CH5NSe2 in Pc (at 4 GPa) was studied in HSE06+D3, where its computed direct gap E_g,dir equals 1.657 eV. Experimentally, HgCl2 (Pnma) has a volume of 27.37 Å³/atom (diffraction). Within rev-vdW-DF2, HgCl₂ in Pnma is found to have an average volume per atom of 27.5 Å³/atom. Within GFN1-xTB (tight binding), Al₂Ga₃As₅ in I-4m2 (+1% biaxial strain in the (001) plane) is found to have a strain energy per atom of 1.098 meV atom⁻¹ and a half-trace of the in-plane stress tensor (compression negative) of 0.754 GPa. Within MACE-MPA-0 (machine-learned potential), Sr2SnH8 in C2/m is found to have an E_form of -0.17 eV per atom. Ca2LaBiO6 in C2/m was studied in SevenNet-0 (machine-learned potential), where its compression modulus equals 105 GPa. Within PBEsol+DMFT, PdCoLaSb₂ in P4/nmm is found to have a largest screened d-shell local moment in the paramagnetic phase of 0.144 μ_B, a largest equal-time local magnetic moment of any d shell of 1.357 μ_B and a quasiparticle mass enhancement factor m*/m_b of 1.192. CdI2-type HfSe₂ was studied in r²SCAN+rVV10, where its electron effective mass equals 0.49 m₀. Within r2SCAN, AgYTe₂ in P-3m1 is found to have an isotropic shear modulus μ (Hill approximation) of 18.59 GPa, an E_VRH of 49.74 GPa, a c11 of 82.33 GPa, a c12 of 36.36 GPa and a c13 of 34.78 GPa.